r²SCAN+rVV10 predicts that MnCuRbTe2 in I-4m2, tetragonal has an energy of formation of -0.73 eV per atom.

r2SCAN predicts that SnIrLa4 in P21/m, monoclinic has an energy of formation of -0.68 eV per atom.

r2SCAN gives CoMgSc2C in P4/mmm, tetragonal an energy of formation of -0.27 eV per atom.

r2SCAN predicts that In3ZnPd6 in P21/m, monoclinic has an energy of formation of -0.54 eV per atom.

r2SCAN predicts that SnZn3Y4 in R-3m, rhombohedral has an energy of formation of -0.49 eV per atom.

r2SCAN predicts that Fe5Sb2 in Ibam, orthorhombic has an energy of formation of 0.09 eV per atom.

r2SCAN gives DySrSi4N7 in P63mc, hexagonal an energy of formation of -1.47 eV per atom.

r2SCAN gives ZnCu14Pd in Amm2, orthorhombic an energy of formation of -0.04 eV per atom.

r²SCAN+rVV10 predicts that C10H10N8 in P21/c has an energy of formation of 0.03 eV per atom.

r2SCAN gives Pd8In2Bi in C2/m an energy of formation of -0.39 eV per atom.

r²SCAN+rVV10 gives RhTl3F7 in P1, triclinic an energy of formation of -1.91 eV per atom.

r²SCAN+U+rVV10 gives Fe2AgKI8 in P-3, trigonal an energy of formation of -0.49 eV per atom.

r2SCAN gives TiPaO4 in P2/c, monoclinic an energy of formation of -3.60 eV per atom.

r²SCAN+rVV10 gives C16H20BrN in P21, monoclinic an energy of formation of -0.08 eV per atom.

In the lab, Mg5Pd2 (Mg5Pd2 intermetallic, P63/mmc) shows a formation enthalpy of -328 kJ/mol (298 K, solution calorimetry in liquid Al). r2SCAN predicts that Mg5Pd2 in Ibam has an energy of formation of -0.44 eV per atom.

r2SCAN predicts that Bi2SmLi3S6 in C2/m, monoclinic has an energy of formation of -1.26 eV per atom.

r2SCAN gives Zr6Fe5Co in Immm an energy of formation of -0.08 eV per atom.

r2SCAN predicts that Mo4Ta5Hf in P4/mmm, tetragonal has an energy of formation of -0.13 eV per atom.

r2SCAN predicts that Ag2Ga5Al5 in C2/m has an energy of formation of 0.12 eV per atom.

r2SCAN gives RhMg2Li3O6 in C2/m, monoclinic an energy of formation of -2.05 eV per atom.

r2SCAN predicts that PdScY in Pnma, orthorhombic has an energy of formation of -0.66 eV per atom.

r2SCAN predicts that ZnNi2P in Pnma, orthorhombic has an energy of formation of -0.39 eV per atom.

r2SCAN gives Zn2Pd2Ca3 in Pbcm, orthorhombic an energy of formation of -0.58 eV per atom.

r2SCAN gives Sn2Ni2Nd in I4/mmm, tetragonal an energy of formation of -0.50 eV per atom.